PBE+D3(BJ) gives In3AlSb2Bi2 (Cm, No. 8) a calculated energy gap of 0.00 eV.

DFT-LDA gives CrVAs2Cl2 (P-6m2, No. 187) (uniaxial strain ε = +1% along [11-20]) (remark: doubtful) an electronic density of states near the Fermi level (within about 0.4 eV) of 0.593 states/eV per atom and a largest single-site spin moment (m_max) of 0.748 μ_B.

SevenNet-l3i5 (machine-learned potential) gives Ti2Ga2SnGe (P4mm) (+0.5% uniaxial strain along [110]) an elastic strain energy of 0.116 meV atom⁻¹ and a stress along the uniaxial loading direction (positive for tension) of 0.403 GPa.

GGA-PBE predicts that L10 NiFe (P4/mmm) (at 9 GPa) has a total magnetic moment per atom of 1.58 μB/atom. When Fe0.5Ni0.5 (alloy, Fm-3m) at ambient pressure is measured, the saturation moment per atom is 1.56 μB (single crystal, 300 K, disordered, volume magnetization).

PET-OMat-S (machine-learned potential) gives CdAs2O6 (P-31m) an atomic volume of 11.6 Å³ per atom. In the lab, CdAs2O6 (P-31m) shows a volume of 10.91 Å³/atom (293 K, diffraction).

rVV10 predicts that ScAlN2 (R-3m, No. 166) has a heat of formation of -1.61 eV atom⁻¹.

GGA-PBE gives WNbS3Se (P3m1, No. 156) an electronic density of states near the Fermi level (within about 0.2 eV) of 0.449 states/eV per atom.

PET-OMat-S (machine-learned potential) predicts that MnNi2Si (Fm-3m, No. 225) has an atomic volume of 11.5 Å³ per atom.

GGA-PBEsol gives RuCoSi4 (R-3m, No. 166) a unit-cell parameter a of 3.737 Å, a unit cell dimension c of 20.23 Å, a density ρ of 5.547 g/cc and a mean NN distance of 2.301 Å.

GGA-PBEsol gives a two-dimensional crystal of MoS2 a mean 2D Young's modulus of 133.1 N/m.

PBE+U gives NaTl2FeF6 (Fm-3m, No. 225) a total magnetic moment per atom of 0.50 μB/atom.

GGA-PBEsol gives TiMoAl6 (P4/mmm) (-3.6% biaxial strain in the (001) plane) a unit-cell parameter a of 3.654 Å, a unit cell dimension c of 8.554 Å, a density ρ of 4.446 g/cc, a mean NN distance of 2.583 Å, a distance from molybdenum to the closest atom in its first coordination shell of 2.583 Å and a longest Mo–X distance (X = first-shell neighbor) of 2.826 Å.

GGA-PBEsol predicts that ZrTiO4 (C2/m) (-1.5% biaxial strain in the (001) plane) (remark: doubtful) has an orientationally averaged effective hole mass (harmonic average) of 2.045 m_e.

GGA-PBEsol predicts that fluorite-type SrF2 has a VRH shear modulus G of 34.66 GPa, a VRH Young's modulus of 89.76 GPa, a C11 of 125.7 GPa, a C12 of 46.47 GPa and a C44 of 31.70 GPa. Experimentally, it has a shear modulus of 34.6 GPa (300 K, Hill average of single-crystal elastic constants), a Young's modulus of 90 GPa (cubic, 293 K, polycrystal average from single-crystal data), a C11 of 123.5 GPa (fluorite, single crystal, 300 K, ultrasonic), a C12 of 45 GPa (single crystal) and a C44 of 31.9 GPa (single crystal, 298 K, adiabatic).

r²SCAN gives Mg3NiCr8O16 (Cm, No. 8) a largest single-site spin moment (m_max) of 2.860 μ_B.

r²SCAN gives a two-dimensional crystal of Ga2SeS a calculated direct gap E_g,dir of 2.782 eV.

PET-OMat-S+D3(BJ) (machine-learned potential) gives WMo3S8 (Pmm2) (+1.6% biaxial strain in the (001) plane) an elastic strain energy of 3.698 meV atom⁻¹ and a ⟨σ_∥⟩ (tension positive) of 1.998 GPa.

GGA-PBEsol predicts that HfZrO4 (Pc, No. 7) has a calculated energy gap of 3.76 eV.

r²SCAN predicts that Pb3HfTi2O9 (Cm, No. 8) (remark: without LO-TO splitting) has a highest phonon wavenumber at q = 0 (without LO–TO splitting) of 818 cm^-1.

GGA-PBE predicts that TaNb3Co8 (R3m) (+1% biaxial strain in the (0001) plane) has an atomic volume of 12.8 Å³ per atom.

GGA-PBE gives Ti (Fm-3m) a C44 of 58.99 GPa, a Poisson's ratio (Hill) of 0.343, a polycrystalline longitudinal elastic wave velocity v_l of 5.859 km/s, an isotropic aggregate V_S of 2.863 km/s and a Debye temperature Θ_D from the average sound velocity of 370.4 K. When Ti (P63/mmc) is measured, the Poisson's ratio is 0.32 (polycrystal, 295 K) and the transverse speed of sound is 3.12 km/s (commercially pure). When Ti (hcp, P63/mmc) is measured, the longitudinal speed of sound is 6260 m/s, or 6.26 km/s. When Ti (phase not stated) is measured, the Debye temperature is 420 K (calorimetric, from low-temperature heat capacity).

MS2 predicts that Al2B2N3P (P3m1, No. 156) has an electronic density of states near the Fermi level (within about 0.2 eV) of 0.214 states/eV per atom.

GGA-PBE predicts that LaAsO3 (P2_1/m, No. 11) has a calculated direct gap E_g,dir of 2.684 eV.

GGA-PBEsol gives Li3Mn2Zn3 (P4mm, No. 99) (remark: doubtful: it includes the strain energy of another functional's geometry) a heat of formation of 0.19 eV atom⁻¹.

GGA-PBE predicts that a two-dimensional crystal of Mg4I5Br3 has an electron affinity (EA) of 2.78 eV.

optB88-vdW predicts that MoSSe (P3m1) has an atomic volume of 19.8 Å³ per atom.

revPBE predicts that WC-type TaN (uniaxial strain ε = +2.4% along [1-100]) has an electronic density of states near the Fermi level (within about 0.2 eV) of 0.027 states/eV per atom, an elastic strain energy of 10.37 meV atom⁻¹ and a stress along the uniaxial loading direction (positive for tension) of 12.66 GPa.

PET-MAD-S 1.6+D3(BJ) (machine-learned potential) predicts that ZnN2O6 (Pa-3, No. 205) (uniaxially strained by +3% along [111], zero transverse strain) has an elastic strain energy of 2.450 meV atom⁻¹ and a stress along the uniaxial loading direction (positive for tension) of 2.263 GPa.

vdW-DF-cx gives ZnGeN2 (P-6m2, No. 187) an electronic density of states near the Fermi level (within about 0.2 eV) of 0.396 states/eV per atom.

GGA-PBEsol predicts that YAlN2 (R-3m, No. 166) (remark: without LO-TO splitting) has a highest phonon wavenumber at q = 0 (without LO–TO splitting) of 622 cm^-1.

GGA-PBE gives MoSiC2 (P6_3mc, No. 186) a unit-cell parameter a of 3.115 Å, a unit cell dimension c of 11.19 Å, a density ρ of 5.226 g/cc and a mean NN distance of 1.941 Å.

GGA-PBEsol predicts that ZnSnO3 (R32, No. 155) has a heat of formation of -1.61 eV atom⁻¹.